First-principles data

Task: estimate the DFT-PBE result for rutile HfO2 (P42/mnm, #136).
Answer: formation energy -3.55 eV/atom
When HfO2 (phase not stated) is measured, the formation enthalpy is -271.5 kcal/mol, or -3.924 eV/atom (298 K).

Task: estimate the DFT-PBE result for tetragonal ordered Hf0.25Ti0.75 (P4/mmm, #123) (+4.5% [110]/[001] shear strain).
Answer: electronic density of states near the Fermi level (within about 0.2 eV) 1.776 states/eV per atom, energy relative to the unstrained structure 6.944 meV/atom and shear component of the stress tensor 2.592 GPa

Q: What does PBE+U give for orthorhombic Eu2GaAl2Ge4 (Cmce, #64)?
A: The a-axis length is 6.033 angstrom, the lattice constant b is 15.81 angstrom and the c is 8.035 angstrom.

Task: estimate the PET-MAD-S 1.6 (machine-learned potential) result for hexagonal MgCd2S3 (P63mc, #186) (+2% biaxial strain parallel to (10-10)).
Answer: energy relative to the unstrained structure 4.727 meV/atom and average in-plane normal stress (+ tensile, − compressive) 1.566 GPa

Task: estimate the DFT-r2SCAN result for tetragonal ordered Mg0.5Zn0.5Li3 (P4/mmm, #123).
Answer: ρ_calc 1.520 g/cm³, avg. NN distance rNN 2.827 angstrom, a-axis length 4.789 angstrom, c 6.256 angstrom and mean distance between the lithium site and the 12 closest atoms 2.994 angstrom

Task: estimate the SevenNet-l3i5 (machine-learned potential) result for rhombohedral BiFeO3 (R3c, #161) (-1% biaxial strain parallel to (10-10)).
Answer: atomic volume 12.8 A^3/atom
Experiment gives unstrained BiFeO3 (R3c) a volume of 12.36 Å³/atom (296 K, diffraction).

Task: estimate the DFT-HSE06 result for trigonal YAl3N4 (P3m1, #156).
Answer: theoretical electronic band gap 3.47 eV

Q: What does GW (G0W0 from PBE) give for MgHgS2 (R3m) (+3% biaxial strain in the (0001) plane)?
A: The theoretical electronic band gap is 1.32 eV.